DFT results

1. tetragonal ZrPdAg in I4mm, No. 107: PBEsol average volume per atom 17 Å³/atom
2. rhombohedral Y2LuAlO6 in R-3, No. 148: r²SCAN+D3(BJ) average volume per atom 12 Å³/atom
3. hexagonal HCl in P63mc, No. 186: LDA average volume per atom 16 Å³/atom; vs experiment: HCl (Cmc21): volume = 19.77 Å³/atom (diffraction)
4. WAlSe4 in Cmmm: SevenNet-l3i5 (machine-learned potential) average volume per atom 23 Å³/atom
5. orthorhombic Ba2GeSe4 in Ama2, No. 40: PET-OMAD-S (machine-learned potential) average volume per atom 31 Å³/atom; vs experiment: Ba2GeSe4 (P21/m): volume = 30.72 Å³/atom (diffraction)
6. monoclinic Ni8AgAu in P2/m, No. 10: BEEF-vdW average volume per atom 13 Å³/atom
7. monoclinic RbC2O2 in C2/m, No. 12: OFR2 (remark: doubtful: it relaxed to a cell whose proportions differ from the given one's by over 8%) average volume per atom 16 Å³/atom
8. rhombohedral ordered Zn0.25Hg0.75Te in R3m, No. 160: PBEsol average volume per atom 33 Å³/atom
9. Ti2VNi in P4/mmm: rVV10 average volume per atom 14 Å³/atom
10. pyrophyllite dehydroxylate (Al2Si4O11), uniaxially strained by +0.75% along [010]: SevenNet-l3i5+D3(BJ) (machine-learned potential) average volume per atom 13 Å³/atom; vs experiment: unstrained Al2Si4O11 (P-1): volume = 13.06 Å³/atom (diffraction)
11. Mg2AuGaSe4 in I-42m: r²SCAN+D3(BJ) average volume per atom 25 Å³/atom
12. monoclinic ordered PtBr2.5Cl0.5I in Cm, No. 8: rVV10 average volume per atom 28 Å³/atom